[HSE06] tetragonal MnGaGe (I4/mmm, tetragonal): theoretical band gap = 0.00 eV
[r2SCAN] tetragonal YNiCuGa2 (I-4m2, tetragonal) (remark: metallic, and in good metals electrons carry most of the heat): bulk over shear modulus = 3.19, longitudinal sound speed = 4.69 km/s, transverse sound speed = 2.20 km/s, mean sound speed = 2.48 km/s, Debye temperature = 290 K, minimum lattice thermal conductivity = 0.78 W/(m K)
[r2SCAN] Cs2HgF4 (I4/mmm): mean Bader basin volume (Cs) = 35.8 Å³, mean Bader basin volume (Hg) = 17.4 Å³, mean Bader basin volume (F) = 16.2 Å³
[r²SCAN+rVV10] La2MgTe4 (I-42d): distance to the next valence band = 0.00 eV
[r2SCAN] hexagonal LaMgAl (P63mc, hexagonal): absorption of a small sphere in water (400 to 700 nm) = 20 μm²/μm³, absorption of a small sphere in water (700 to 1350 nm) = 5.6 μm²/μm³
[r²SCAN+rVV10] MoSeS (P-3m1): bulk modulus = 54 GPa
[r²SCAN+rVV10] C22H20F4I2N4O2 (P-1): electrons per atom (filled shells, C 2p) = 2.6, band centre from the valence band top (filled shells, C 2p) = -5.24 eV, electrons per atom (filled shells, H 1s) = 0.6, band centre from the valence band top (filled shells, H 1s) = -5.69 eV, electrons per atom (filled shells, O 2p) = 4.7, band centre from the valence band top (filled shells, O 2p) = -2.95 eV
[r2SCAN] triclinic SbP4O12 (P-1, triclinic): shear modulus = 15.9 GPa, Young's modulus = 41.2 GPa, Poisson ratio = 0.30, density = 3.12 g/cm³, hydrostatic bulk modulus = 28.8 GPa, universal anisotropy index = 13
[GW (G₀W₀@r²SCAN)] orthorhombic GeS (Pnma, orthorhombic): theoretical least direct gap = 1.83 eV, quasiparticle weight at valence top = 0.76, quasiparticle weight at conduction bottom = 0.79, theoretical band gap with spin-orbit coupling = 1.83 eV, theoretical least direct gap with spin-orbit coupling = 1.83 eV [experiment: smallest direct gap = 1.6 eV (single crystal, room-temperature absorption), band gap = 1.6 eV]
[r2SCAN] tetragonal LaCu2ZnGa (I-4m2, tetragonal): electrons per atom (filled shells, La 5d) = 2.4, band centre from the Fermi level (filled shells, La 5d) = -2.25 eV, electrons per atom (filled shells, La 4f) = 0.2, band centre from the Fermi level (filled shells, La 4f) = -1.62 eV, electrons per atom (filled shells, Cu 3d) = 9.7, band centre from the Fermi level (filled shells, Cu 3d) = -3.21 eV
[r2SCAN] orthorhombic SrRu2Ge2 (Fddd, orthorhombic): permittivity at 633 nm (ε1) = 6.2, permittivity at 633 nm (ε2) = 14
[r2SCAN] tetragonal Ba2MgAu3As4 (P-4m2, tetragonal): resistivity times mean free path along worst axis = 341 ×10⁻¹⁶ Ω m²
[r²SCAN+U] monoclinic PrVO3 (P21/c, monoclinic): mean Bader charge (Pr) = 2.20 e, mean Bader charge (V) = 1.93 e, mean Bader charge (O) = -1.38 e
[HSE06] monoclinic CeScCl5 (P21/m, monoclinic): theoretical band gap = 0.88 eV
[r²SCAN shifted to the HSE06 gap+SOC] TlCuPSe3 (P21/c): refractive index at long wavelengths = 2.82, electronic permittivity = 7.96, refractive index at 589 nm = 3.21, birefringence at long wavelengths = 0.164, birefringence at 589 nm = 0.214, onset of direct absorption at 1 per μm = 2.45 eV
[r²SCAN+U] trigonal CsMnCrF6 (P312, trigonal): electron density of states mass = 12 m_e, effective density of conduction states at 300 K = 1e+21 per cm³, distance to the next conduction band of its spin = 0.03 eV, distance to the conduction bottom of the other spin = 0.93 eV, hole density of states mass = 25 m_e, effective density of valence states at 300 K = 3.2e+21 per cm³
[r2SCAN] monoclinic Li3Tc2O6 (C2/m, monoclinic): mean electron mass = 2.10 electron masses
[r2SCAN] orthorhombic NbCoRu2 (Amm2, orthorhombic): nearest neighbours (Co–Ru) = 2.63 Å, nearest neighbours (Ru–Ru) = 2.63 Å, nearest neighbours (Nb–Co) = 2.66 Å, nearest neighbours (Nb–Ru) = 2.67 Å
[r2SCAN] monoclinic Ag2Ga5 (C2/m, monoclinic): reflectance (450 nm) = 77 %, reflectance (550 nm) = 79 %, reflectance (633 nm) = 79 %, reflectance (650 nm) = 80 %
[r²SCAN+rVV10] tetragonal Cs2Rb2OCl2 (I4/mmm, tetragonal): mean Bader charge (Cs) = 0.81 e, mean Bader charge (Rb) = 0.80 e, mean Bader charge (O) = -1.48 e, mean Bader charge (Cl) = -0.87 e
[r2SCAN] orthorhombic Y2NiS (Cmcm, orthorhombic): states at the Fermi level = 0.65 per eV per atom
[r²SCAN+SOC] orthorhombic Ba(NO3)Cl (Pnma, orthorhombic): valence spin splitting = 0.00 meV, valence spin splitting coefficient α = 0.00 eV Å, conduction spin splitting = 0.00 meV, conduction spin splitting coefficient α = 0.00 eV Å
[r2SCAN] tetragonal Ni14AlSb (P4/mmm, tetragonal): plasma frequency = 3.63 eV, rms Fermi velocity = 2.24 ×10⁵ m/s, resistivity times mean free path = 11.3 ×10⁻¹⁶ Ω m², lowest plasma frequency = 3.40 eV, highest plasma frequency = 3.74 eV, resistivity times mean free path along best axis = 10.9 ×10⁻¹⁶ Ω m²
[r2SCAN] tetragonal HfTaCo2Ir2Zn2 (P-4m2, tetragonal) (remark: metallic, and in good metals electrons carry most of the heat): bulk over shear modulus = 2.83, longitudinal sound speed = 4.60 km/s, transverse sound speed = 2.25 km/s, mean sound speed = 2.53 km/s, Debye temperature = 310 K, minimum lattice thermal conductivity = 0.86 W/(m K)
[r²SCAN+rVV10] monoclinic Zr2Te (C2/m, monoclinic): states at the Fermi level = 0.56 per eV per atom
[r2SCAN] orthorhombic Ru3Ga2Al (Cmmm, orthorhombic): elastic constant (C11) = 385 GPa, elastic constant (C12) = 122 GPa, elastic constant (C13) = 170 GPa, elastic constant (C22) = 385 GPa, elastic constant (C23) = 170 GPa, elastic constant (C33) = 339 GPa
[r²SCAN+rVV10] triclinic Na4Ge2Se5 (P-1, triclinic): elastic constant (C44) = 19.0 GPa, elastic constant (C55) = 16.5 GPa, elastic constant (C66) = 18.5 GPa, elastic constant (C14) = -0.9 GPa, elastic constant (C15) = 0.7 GPa, elastic constant (C16) = -5.1 GPa
[r²SCAN+U] triclinic TlBe2PuF8 (P-1, triclinic): sizes of spin moments (with spin-orbit coupling, Pu) = 4.27 μB, net spin moment (with spin-orbit coupling) = 4.86 μB per formula unit
[r²SCAN+U] monoclinic NaLiFe2Si4O12 (C2, monoclinic): hole mass (along b) = 1.9 m_e, hole mass (at 11° from [10−1]) = 4.6 m_e, hole mass (at 23° from [101]) = 10 m_e
[r²SCAN+rVV10] orthorhombic Ba2Ag (Pnma, orthorhombic): mean Bader charge (Ba) = 0.58 e, mean Bader charge (Ag) = -1.16 e
[r2SCAN] Sr2Pt4GeSi3 (P-4m2): mean Bader basin volume (Sr) = 16.8 Å³, mean Bader basin volume (Pt) = 24.2 Å³, mean Bader basin volume (Ge) = 15.5 Å³, mean Bader basin volume (Si) = 13.6 Å³
[r²SCAN+rVV10] rhombohedral Rb3PbPu3S8 (R-3m, rhombohedral): states at Fermi level with spin-orbit coupling = 0.85 per eV per atom